Computed values

MACE-MPA-0 (machine-learned potential) gives Ag₂CdSiO₄ in No. 82 a C44 of 5.14 GPa, a Poisson's ratio (Hill) of 0.437, a vL (polycrystal) of 4.093 km/s, a polycrystalline transverse sound velocity of 1.371 km/s and a Debye temperature from elastic constants of 193.2 K.

PET-OMat-S (machine-learned potential) gives Heusler TiRu2Ga in Fm-3m a V/N of 14 A^3/atom.

rVV10 predicts that CO₂ in No. 136 (remark: without LO-TO splitting) has a highest-frequency Γ mode without LO–TO splitting of 2274 cm⁻¹. As measured, CO2 (alpha-CO2 (cubic), Pa-3) has a highest zone-centre phonon of 2344 cm⁻¹ (film, 65 K, infrared transmission spectroscopy).

M08-SO predicts that BaFeSeO₆ in No. 149 has a computed band gap Eg of 6.0 eV.

PBEsol predicts that La₂NOCl in No. 156 has a theoretical density of 5.617 g/cm^3, an average nearest-neighbor distance of 2.498 Å, an a-axis length of 4.041 Å, a lattice parameter c of 7.176 Å and a ⟨dNN⟩ (La site, 4-fold coordination) of 2.379 Å.

BEEF-vdW gives Pd₆AuCu₂Sn₃ in No. 47 (under biaxial strain of -2.25% in the (010) plane) a DOS within ~0.4 eV of EF of 0.474 states/eV per atom, a strain-induced change in total energy of 6.697 meV/atom and a mean in-plane stress (negative in compression) of -2.876 GPa.

rMS-RPBEl predicts that VFe₅Cu₂ in No. 139 (remark: doubtful) has a DOS within ~0.2 eV of EF of 0.699 states/eV per atom, a spin polarization around the Fermi energy of -35.37 % and a maximum local spin moment of 2.516 μ_B.

HISS predicts that C10H10Br4 in P21/c (at 2 GPa) has a computed minimum direct band gap of 4.172 eV.

PBEsol gives Ti2PSb in P63/mmc (+1% uniaxial strain along [11-20]) a computed band gap Eg of 0.0 eV.

GLLB-SC gives TlGaF₆ in No. 148 (under biaxial strain of +3% in the (0001) plane) an electron band mass of 0.65 m₀.

HSE06 gives chalcopyrite AgGaTe₂ (+0.5% [110] uniaxial strain) an electron band mass of 0.10 m₀.

SCAN gives wurtzite InN a V/N of 16 A^3/atom. In the lab, it shows a volume of 15.39 Å³/atom (diffraction).